Calculated properties

CoRuAg₃Cu₃ in P2/m, no. 10 | MACE-MPA-0 (machine-learned potential) | atomic volume 14.5 Å3/atom
Ti₇NbMo₂Ni₂ in I4mm, no. 107 | HSEsol | atomic volume 14.9 Å3/atom
cubic monostrontium ruthenate | WC (remark: doubtful) | atomic volume 12.1 Å3/atom [experiment: SrRuO3 (Pnma): volume 12.08 Å³/atom (diffraction)]
Cd₂Hg₂ZnSe₃S₂ in Cm, no. 8 | MACE-MPA-0 (machine-learned potential) | atomic volume 27.5 Å3/atom
barium aluminum oxide in Ama2, no. 40 | hybrid DFT (HSE06) | atomic volume 14.9 Å3/atom [experiment: BaAl2O4 (P6322): volume 14.82 Å³/atom (diffraction)]
Ru₅Rh in C2/m, no. 12 | PET-OMat-S (machine-learned potential) | atomic volume 13.8 Å3/atom
In2Ga3P5 in Imm2 | hybrid DFT (HSE06) | atomic volume 22.4 Å3/atom
ordered AlAs₀.₆Sb₀.₄ in Imm2, no. 44 | DFT (PBEsol) | atomic volume 25.3 Å3/atom
Ti2TaNb3Mo10 in Pmmm | DFT (r2SCAN) | atomic volume 16.2 Å3/atom
Cs₅CuSb₂ in R3̄m, no. 166 | r2SCAN+rVV10 | atomic volume 43.1 Å3/atom
Ga₂AlBAs₄ in Cm, no. 8 | r2SCAN+rVV10 | atomic volume 20.2 Å3/atom
HfZrCN in P3m1, no. 156 | PET-OMat-S (machine-learned potential) | atomic volume 12.4 Å3/atom
Nb₃B₄ in Immm, no. 71 | PET-OMat-S (machine-learned potential) | atomic volume 10.6 Å3/atom [experiment: volume 10.97 Å³/atom (diffraction)]
CaAl2Si2-type BaMg₂As₂ | DFT (r2SCAN) | atomic volume 27.0 Å3/atom
Ba3SrCa4Sn4 in Pm | DFT (r2SCAN) | atomic volume 37.4 Å3/atom
Ru₃GeSi₂ in P4/mmm, no. 123 | DFT (PBEsol) | atomic volume 12.7 Å3/atom
Al₅In₃Sb₄As₄ in Cm, no. 8 | DFT (PBEsol) | atomic volume 28.4 Å3/atom
HfMn₆Sn₆ in P6/mmm, no. 191 | PET-OMat-S (machine-learned potential) | atomic volume 17.5 Å3/atom
CaIrInGa2Al in Pmma | SevenNet-l3i5 (machine-learned potential) | atomic volume 19.8 Å3/atom
MoWFe₆Si₄ in I4/mmm, no. 139 | GAM | atomic volume 11.0 Å3/atom
Pd8AuIn2 in C2/m | DFT (PBEsol) | atomic volume 15.6 Å3/atom
dimolybdenum nitride in Pmmn, no. 59 | DFT (r2SCAN) | atomic volume 12.0 Å3/atom [experiment: Mo2N (I41/amd): volume 11.76 Å³/atom (diffraction)]
NbMo₂ in Fd3̄m, no. 227 | hybrid DFT (HSE06) | atomic volume 16.9 Å3/atom
Li4CaSb2 in R-3m | DFT (r2SCAN) | atomic volume 21.9 Å3/atom